Simulation summary

Compound; Symmetry; System; Functional; Remark; Formation energy [eV per atom]; experiment
Hg₆SSe₃Te₂; P3m1; -; r2SCAN; doubtful; -0.2; -
RuHfC; P6̄2m; -; vdW-DF; doubtful: it includes the strain energy of another functional's geometry; -0.3; -
InCdGaO₄; R3m; -; r2SCAN; -; -1.7; -
Zr₂CaSrO₆; Pmm2; -; SevenNet-l3i5 (machine-learned potential); -; -3.2; -
Ni₂Pd₃Co₃; Pmm2; -; PBEsol; -; 0.1; -
MoWS₄; -; freestanding sheet; rSCAN; -; -1.0; -
MgHgZn2Te4; P-4m2; -; SCAN; doubtful: it includes the strain energy of another functional's geometry; -0.5; -
beta-HGaO₂; Pmn2₁; -; LDA; -; -1.9; HGaO2 (Pnma): formation enthalpy -705.1 kJ/mol (powder, from solubility measurements and heat-capacity entropy)
ZnHgTe₂; R3m; -; AM05; -; -0.2; -
SbTaBi₂I₂; P6̄m2; -; SevenNet-l3i5 (machine-learned potential); doubtful: it includes the strain energy of another functional's geometry; 0.2; -
Ir₅Gd₂B₄; Pbam; -; PBE+U; -; -0.5; -
HfSi₅Ge₆; C2; -; PBEsol; -; 0.2; -
TiAl₂SrO₆; I4̄2m; -; PBEsol; -; -2.9; -
TaHfGe₂; P4/mmm; -; PBEsol; -; -0.3; -
B2AlN3; P3m1; -; LDA; -; -1.3; -
AlB2-type CaSi2; P6/mmm; -; vdW-DF; -; -0.3; CaSi2 (R-3m): formation enthalpy -151 kJ/mol, or -0.5217 eV/atom
Sn₃SiC₄; P4̄3m; -; PET-OMat-S (machine-learned potential); -; 0.6; -
InCu₄Y; F4̄3m; -; r2SCAN; doubtful: it includes the strain energy of another functional's geometry; -0.3; -
ZrNiAl-type AlPdY; -; -; LDA; doubtful: it includes the strain energy of another functional's geometry; -0.9; -
orthorhombic tungsten diphosphide; -; -; PET-OMAD-S (machine-learned potential); -; -0.5; -
Pt3Au5; P4mm; -; PET-OMat-S (machine-learned potential); -; 0.0; -
Li₂SbNbO₆; R3̄; -; PBE; -; -2.1; -
Zn₃Mg₂O₅; Imm2; -; PBEsol; -; -1.9; -
TiMoS₄; P3̄m1; -; PBE+D3(BJ); -; -1.1; -
PtSiCSn; P3m1; -; LDA; doubtful: it includes the strain energy of another functional's geometry; 0.1; -
Cu₃NbTi₂; P3m1; -; PET-OMat-S (machine-learned potential); -; 0.1; -
Cd2SeS; P4/mmm; -; LDA; doubtful: it includes the strain energy of another functional's geometry; -0.5; -
GaPd₄Co; Pnma; -; PBE; -; -0.2; -
Al3N2As; Imm2; -; SCAN; doubtful: it includes the strain energy of another functional's geometry; -1.0; -
LuYAl₂O₆; P3m1; -; PBEsol; -; -3.2; -
Hf₂GeNbO₈; Amm2; -; revTPSS; doubtful: it includes the strain energy of another functional's geometry; -2.7; -
TiNbN2; I41/amd; -; r2SCAN; doubtful: it includes the strain energy of another functional's geometry; -1.5; -